Measurements on bulk In2S3 (β, tetragonal, spinel type, I41/amd) find a smallest direct gap of 2.03 eV. At the HSE06 level, the (010) surface of In2S3 (space group P21/m) (13.6 Å film) shows a calculated direct band gap of 2.304 eV.
At the sX-LDA level, PbZnF6 (space group R-3) shows a calculated direct band gap of 4.447 eV.
According to HSE06, a (100)-oriented surface of cesium monouranate (space group I4/mmm) (film 10.9 angstroms in thickness) has a calculated direct band gap of 3.093 eV.
According to HISS, MoSSe (space group R3m) has a calculated direct band gap of 2.187 eV and an orientationally averaged effective hole mass (harmonic average) of 0.814 m0.
At the HSE06 level, a (100)-oriented surface of Al5PAsSb3 (space group Imm2) (film 8.4 angstroms in thickness) shows a calculated direct band gap of 1.445 eV.
At the HSE06+D3 level, a sheet of Bi2Sb4STe8 (space group Cm) (layer number N = 1) shows a calculated direct band gap of 1.334 eV.
At the sX-LDA level, a (100)-oriented surface of α-WNbLiO6 (film 9.4 angstroms in thickness) shows a calculated direct band gap of 4.202 eV.
In experiments on bulk CuNbO3 (C2/m), the smallest direct gap is 2.09 eV (powder, diffuse reflectance). At the HISS level, the (010) surface of CuNbO3 (space group P-1) (9.0 Å film) shows a calculated direct band gap of 2.977 eV.
Experimentally, InSbSe3 (Pnma) has a band gap of 0.92 eV (optical measurement). According to N12-SX, InSbSe3 (space group P3m1) has a calculated direct band gap of 1.058 eV.
According to HSE06+D3(BJ), a sheet of PtTeSe4 (space group P-1) (2 layers) has a calculated direct band gap of 0.994 eV.
At the HSE06 level, InAl2Sb3 (space group C2) shows a calculated direct band gap of 1.542 eV.
According to HISS, the (311) surface of Li2O (space group Fm-3m) (5.5 Å film) has a calculated direct band gap of 4.164 eV.
At the HISS level, a (010)-oriented surface of Cu2MgSiSe3Te (space group Cm) (film 8.2 angstroms in thickness) shows a calculated direct band gap of 2.947 eV.
According to optPBE-vdW, a sheet of titanium(IV) sulfide (space group P63mc) (layer count 5) (remark: doubtful: the gap is so narrow that the bands may be crossed or inverted) has a calculated direct band gap of 0.404 eV.
At the PBEsol level, the (110) surface of AgP3O8 (space group C2/m) (8.2 Å film) shows a calculated direct band gap of 3.099 eV.
At the HSE06+D3 level, a sheet of SbAsTe3 (space group C2/m) (layer number N = 1) shows a calculated direct band gap of 0.747 eV.
According to HSE06, a (11-20)-oriented surface of Y2CN2O2 (space group P-3m1) (film 5.5 angstroms in thickness) has a calculated direct band gap of 3.713 eV.
At the HSE06+D3(BJ) level, Pt4HfS4Se6 (space group C2/m) shows a calculated direct band gap of 1.189 eV.
According to HISS, a (110)-oriented surface of CaSr3S4 (space group P4/mmm) (film 11.8 angstroms in thickness) has a calculated direct band gap of 3.983 eV.
According to HISS, the (110) surface of LiYS2 (space group I41/amd) (9.5 Å film) has a calculated direct band gap of 3.099 eV.
According to HSE12s, the (010) surface of Sc2Te3 (space group P21/m) (10.1 Å film) has a calculated direct band gap of 1.478 eV.
At the r2SCAN level, a (010)-oriented surface of cesium tribromide (space group Pnma) (film 13.1 angstroms in thickness) shows a calculated direct band gap of 2.497 eV.
According to HSE06, the (10-10) surface of CdGa2HfO6 (space group P-3m1) (11.9 Å film) has a calculated direct band gap of 2.787 eV.
At the PBE0@PBE level, a sheet of MoWS3Se (space group Pm) (layer count 2) shows a calculated direct band gap of 2.643 eV.
At the HSE06 level, CdPb5S6 (space group C2/m) shows a calculated direct band gap of 1.416 eV.
According to vdW-DF3-opt1, a (100)-oriented surface of Zn2MgSe3 (space group I-4m2) (film 10.1 angstroms in thickness) has a calculated direct band gap of 1.859 eV.
At the HISS level, a (11-20)-oriented surface of Ga2In2P3As (space group P3m1) (film 6.0 angstroms in thickness) shows a calculated direct band gap of 1.923 eV.
At the HSE06+D3(BJ) level, ZrTeHI (space group R3m) shows a calculated direct band gap of 2.393 eV and an orientationally averaged effective hole mass (harmonic average) of 0.602 m0.
According to HSE06, a (11-20)-oriented surface of cesium hexafluoroplatinate(IV) (space group P-3m1) (film 12.4 angstroms in thickness) has a calculated direct band gap of 4.489 eV.
At the HISS level, the (100) surface of Ca2MgS3 (space group Immm) (11.6 Å film) shows a calculated direct band gap of 3.169 eV.
At the r2SCAN+D3(BJ)-ATM level, a (11-20)-oriented surface of potassium hexafluoroarsenate (space group R-3m) (film 11.2 angstroms in thickness) shows a calculated direct band gap of 6.509 eV.
According to rev-vdW-DF2, a (001)-oriented surface of ScYN2 (space group I41/amd) (film 9.3 angstroms in thickness) has a calculated direct band gap of 0.182 eV.